{"compound": "Cd5SSe3Te", "space_group": "Imm2", "method": "r²SCAN", "average volume per atom [Å³ per atom]": 29.3}
{"compound": "GeSbTe3", "space_group": "P2_1/m", "method": "rVV10", "average volume per atom [Å³ per atom]": 31.9}
{"compound": "ZnHOF", "space_group": "Pmn2_1", "method": "r²SCAN", "average volume per atom [Å³ per atom]": 9.0, "measured": "ZnHOF (Pnma): volume 9.38 Å³/atom (diffraction)"}
{"compound": "AgNaK2O2", "space_group": "P-4m2", "method": "r2SCAN+D3(BJ)-ATM", "average volume per atom [Å³ per atom]": 16.4}
{"compound": "SnNi2Ba2SbGe4", "space_group": "Amm2", "method": "PET-OMat-S (machine-learned potential)", "average volume per atom [Å³ per atom]": 22.7}
{"compound": "PbMn", "space_group": "P2_13", "method": "PET-OMat-S (machine-learned potential)", "average volume per atom [Å³ per atom]": 21.4}
{"compound": "InCl2I", "space_group": "C2/m", "method": "HSE06+D3", "average volume per atom [Å³ per atom]": 38.8}
{"compound": "In2AuAg", "space_group": "P-3m1", "method": "r²SCAN", "average volume per atom [Å³ per atom]": 22.6}